First-principles data

We ran revPBE0 on Rb₃K₂AgSb₂ (R3̄m) and found that its elastic stiffness constant C44 is 3.57 GPa, its polycrystalline Poisson's ratio ν (Hill average) is 0.292, its polycrystalline longitudinal sound velocity is 2.569 km s⁻¹, its polycrystalline transverse sound velocity is 1.392 km s⁻¹ and its Debye temperature from elastic wave velocities is 133.5 K.
We ran DFT-PBEsol on Mg₂PtO₄ (Cmmm) (remark: doubtful: two programs disagree under PBEsol) and found that its electron band mass is 0.75 mₑ.
When Y₂Ni₂Ga (Immm) (biaxial ε_∥ = -0.75%, (001) plane) is calculated with DFT (LDA), the cell volume per atom is 17.0 Å³/atom.
When Sn₂Si₃ (C2/m) is calculated with DFT-r2SCAN, the calculated energy band gap is 0.41 eV.
We ran TASK on CO₂ (Pnma) (at 3 gigapascals) and found that its calculated energy band gap is 8.85 eV.
We ran r2SCAN+D3(BJ) on Hg₄Br₅ClI₂ (Fmm2) and found that its electron band mass is 0.25 mₑ.
We ran DFT-HSE06 on GaAl₂N₃ (I4̄m2) (at 3 gigapascals) and found that its calculated energy band gap is 4.49 eV. When GaAl2N3 (alloy, P63mc) is measured, the band gap is 4.87 eV (film, optical transmittance and reflectance).
When stannite CuZn2InS4 (I-42m) (+0.8% uniaxial strain along [110]) is calculated with PET-MAD-S 1.6 (machine-learned potential) (remark: without LO-TO splitting), the highest optical phonon frequency at Γ is 326 cm^-1.
When NaAlP2Se4S2 (P1) is calculated with rVV10, the cell volume per atom is 23.9 Å³/atom.
When AlBAs₂ (R3m) (at 20 gigapascals) is calculated with CHGNet 0.3.0 (machine-learned potential) (remark: doubtful: it relaxed to a cell whose proportions differ from the given one's by over 8%), the lowest Γ-point phonon frequency excluding acoustic modes (imaginary reported as negative) is -51.70 cm^-1.
When La2SSe2 (Immm) is calculated with PET-MAD-S 1.6+D3(BJ) (machine-learned potential), the lowest Γ-point phonon frequency excluding acoustic modes (imaginary reported as negative) is 74.91 cm^-1, the directionally averaged lattice thermal conductivity κ_L at 300 K is 4.879 W/mK and the isotropic average of the lattice thermal conductivity tensor at 300 K in the absence of isotopic disorder is 4.941 W/mK.
We ran PET-OMat-S (machine-learned potential) on PtSi₄C₄Sn (P3m1) and found that its formation enthalpy is -0.01 eV/atom.
When Cd₅S₃Se₂ (R3m) is calculated with DFT-r2SCAN, the cell volume per atom is 26.7 Å³/atom.
We ran SOGGA on BeHg₃Te₃S (R3m) and found that its calculated energy band gap is 0.35 eV.
When Zr2SSeTe2 (P3m1) (-2% biaxial strain in the (0001) plane) is calculated with rVV10, the lowest Γ-point phonon frequency excluding acoustic modes (imaginary reported as negative) is 23.69 cm^-1.
We ran rVV10 on SnCl₃ (R3̄) and found that its formation enthalpy is -1.01 eV/atom.
We ran SevenNet-0 (machine-learned potential) on BaSrCa₂Sb₂O (I4mm) (-3.6% (001) biaxial strain, out-of-plane dimension fixed) and found that its lowest Γ-point phonon frequency excluding acoustic modes (imaginary reported as negative) is 55.69 cm^-1.
When α-V₂O₅ (Pmmn) is calculated with PET-MAD-S 1.6+D3(BJ) (machine-learned potential) (remark: without LO-TO splitting), the highest optical phonon frequency at Γ is 1000 cm^-1. Experiment gives V2O5 (Pmmn) a highest zone-centre phonon of 996 cm⁻¹ (layered V2O5 (PDF 41-1426), powder, operando Raman spectroscopy).
We ran DFT-r2SCAN on Mg₂RuGa₃ (R3̄m) (biaxial ε_∥ = -1%, (0001) plane) and found that its lowest Γ-point phonon frequency excluding acoustic modes (imaginary reported as negative) is 58.91 cm^-1.
When Nb4MoAl (P4/mmm) is calculated with rev-vdW-DF2, the average DOS within approximately ±0.2 eV of the Fermi level is 0.591 states/eV per atom.
We ran DFT-r2SCAN on TaMoCuPt (Pmmm) and found that its resistivity ρ at 300 K is 23.1 μΩ·cm.
We ran DFT-HSE06 on Ru₄Al₃Ge (P4/mmm) and found that its average DOS within approximately ±0.2 eV of the Fermi level is 0.443 states/eV per atom.
We ran DFT-r2SCAN on Sn₂CuIn (P4/mmm) and found that its cell volume per atom is 22.8 Å³/atom.
We ran DFT-r2SCAN on Mo4InGeC2 (P-6m2) and found that its formation enthalpy is -0.08 eV/atom.
We ran DFT-r2SCAN on ZrTa₃Al₂ (Fmm2) and found that its cell volume per atom is 17.9 Å³/atom.
We ran PBEsol+U on Eu₂PdPtGe₆ (Amm2) and found that its average DOS within approximately ±0.4 eV of the Fermi level is 0.328 states/eV per atom, its spin polarization ratio near the Fermi energy is 3.20 % and its highest spin magnetic moment among all atomic sites is 6.718 μ_B.
When Pt₄Sb (I4/m) is calculated with DFT-PBEsol, the lowest Γ-point phonon frequency excluding acoustic modes (imaginary reported as negative) is 80.92 cm^-1.
When WAs₂ (C2/m) (uniaxial strain ε = +1% along [010]) is calculated with MS2, the average DOS within approximately ±0.2 eV of the Fermi level is 0.386 states/eV per atom.
When alpha-Ge is calculated with Tersoff (force field) (remark: without LO-TO splitting), the highest optical phonon frequency at Γ is 330 cm^-1. Measurements on Ge (Fd-3m) find a highest zone-centre phonon of 300.7 cm⁻¹ (diamond, single crystal, 298 K, Raman scattering).
We ran HISS on FeAsTe (P21/c) (-1% uniaxial strain along [010]) and found that its calculated energy band gap is 1.81 eV.
We ran PET-OMAD-S (machine-learned potential) on Zr₄V₃CrGe₄ (C2/m) (at 10 gigapascals) and found that its lowest Γ-point phonon frequency excluding acoustic modes (imaginary reported as negative) is -53.32 cm^-1.
We ran PET-OMat-S (machine-learned potential) on LaNiZnAl (R3m) and found that its cell volume per atom is 20.0 Å³/atom.